* Ca$_{3}$In$_{2}$P$_{4}$ (space group Pnnm): PBE0@PBE computed band gap E$_{g}$ 2.1 eV
* Pb$_{2}$TiSnO$_{6}$ (space group Pmm2): DFT (LDA) electron effective mass m* 0.58 m0
* MnCo3O6 (space group Cmmm): PBE+U average volume per atom 10 Å3/atom
* SOD-magnesium oxide: rVV10 computed band gap E$_{g}$ 2.6 eV; vs lab value: MgO (rocksalt, Fm-3m): band gap 7.77 eV (300 K)
* Re (rhenium) (space group Fm$\bar{3}$m): PET-OMAD-S (machine-learned potential) bulk modulus B 368 GPa; vs lab value: Re (hcp, P63/mmc): bulk modulus 372 GPa
* In (space group P63/mmc): DFT-PBEsol average volume per atom 26 Å3/atom; vs lab value: In (I4/mmm): volume 25.49 Å³/atom (diffraction)
* Hf$_{2}$ZrTiO$_{8}$ (space group P$\bar{4}$m2), at 3 GPa: DFT-PBE lattice parameter along the a axis 3.541 Å, c lattice constant 10.38 Å, calculated density 7.960 g cm⁻³, average nearest-neighbor distance 2.027 Å, d$_{min}$(Zr–first shell) 2.051 Å, maximum first-shell bond length around zirconium 2.051 Å
* NaCu$_{3}$OS (space group R3m): DFT-PBE ΔH$_{f}$ -0.5 eV per atom
* TaAs (tantalum arsenide) (space group I4$_{1}$md): SevenNet-l3i5 (machine-learned potential) average volume per atom 18 Å3/atom
* Sn$_{3}$Ge$_{5}$ (space group Cm), shear strain of +4.5% between the [010] and [100] directions: RPBE average DOS within approximately ±0.2 eV of the Fermi level 0.138 states/eV per atom, strain energy 4.559 meV per atom, σ$_{shear}$ 1.046 GPa
* K$_{5}$AgS$_{3}$ (space group P$\bar{6}$2m), +1.5% equibiaxial strain in (0001): DFT-PBEsol (remark: doubtful) static k value 12
* SiO2 (space group C2/c), -0.8% uniaxial strain along [001]: DFT-PBEsol computed band gap E$_{g}$ 5.7 eV; vs lab value: unstrained SiO2 (phase not stated): band gap 8.8 eV (approximate value)
* YHf$_{2}$Ta (space group Pmm2), -2.4% (001) biaxial strain, out-of-plane dimension fixed: PET-OMat-S (machine-learned potential) strain energy 18.71 meV per atom, average in-plane stress (tensile positive) -5.675 GPa
* PbSrRu$_{2}$O$_{6}$ (space group Imm2): SevenNet-0 (machine-learned potential) (remark: without LO-TO splitting) maximum zone-center phonon frequency (no LO-TO splitting) 508 cm-1
* K$_{2}$CuSb (space group Cmcm), -2% equibiaxial strain in (001): DFT-PBE electron effective mass m* 0.43 m0
* Ta$_{5}$Ti$_{2}$C$_{6}$Si (space group R3m): SevenNet-l3i5 (machine-learned potential) ΔH$_{f}$ -0.7 eV per atom